Simulation summary

Formula & Symmetry & Case & Functional & Remark & Result & observed \\
\hline
galena (PbS) & Fm-3m & - & DFT-LDA & - & atomic volume 24.9 Å3/atom & volume 25.98 Å³/atom (200 K, diffraction) \\
titanium telluride Ti$_{5}$Te$_{4}$ & I4/m & (0 0 1) slab, 5.6 Å thick & optB88-vdW & doubtful: it includes the strain energy of another functional's geometry & surface energy per unit area 1.07 J/m² & - \\
barium calcium silicide BaCaSi$_{4}$ & C222$_{1}$ & - & DFT (PBE) & doubtful: it includes the strain energy of another functional's geometry & formation energy -0.39 eV per atom & - \\
AlScO$_{3}$ perovskite & - & (0 0 1) slab, 9.8 Å thick & DFT (PBEsol) & - & surface energy per unit area 1.82 J/m² & - \\